When θ-MnN (I4/mmm) (+2.4% biaxial strain in the (001) plane) is calculated with GGA-PBEsol, the V/N is 9 Å³ per atom.

We ran SevenNet-l3i5 (machine-learned potential) on VGaFe2 (P4/mmm) and found that its V/N is 12 Å³ per atom.

When anti-CdI2-type dititanium monoxide ([1-100] axis strained uniaxially by +2%) is calculated with DFT-LDA, the V/N is 12 Å³ per atom.

When Hf3ZrNb2N6 (P-6m2) is calculated with rVV10, the V/N is 12 Å³ per atom.

We ran r2SCAN+D4 on triclinic In₂Br₅Cl (P1) and found that its V/N is 31 Å³ per atom.

When monoclinic Al₄N₃As (Cm) is calculated with GGA-PBEsol, the V/N is 13 Å³ per atom.

We ran HSE06 hybrid DFT on monoclinic Ba₂LaNbO₆ (C2/m) ([100] axis strained uniaxially by -2%) and found that its V/N is 16 Å³ per atom. When unstrained Ba2LaNbO6 (C2/m) is measured, the volume is 15.61 Å³/atom (300 K, diffraction).

We ran vdW-DF2 on tetragonal Zn₂PdNi (P4/mmm) and found that its V/N is 15 Å³ per atom.

When tetragonal Rb₂Po (I4/mmm) is calculated with r2SCAN+D3(BJ)-ATM, the V/N is 54 Å³ per atom.

When tetragonal MgZn₂O₃ (I-4m2) (under 8 GPa) is calculated with rigid-ion Morse (force field), the V/N is 11 Å³ per atom.

We ran rev-vdW-DF2 on GaAl4P2As3 (I-4m2) (+1.5% uniaxial strain along [110]) and found that its V/N is 22 Å³ per atom.

When monoclinic zirconium(IV) telluride (ZrTe₂) (P2₁/m) is calculated with MS0, the V/N is 29 Å³ per atom.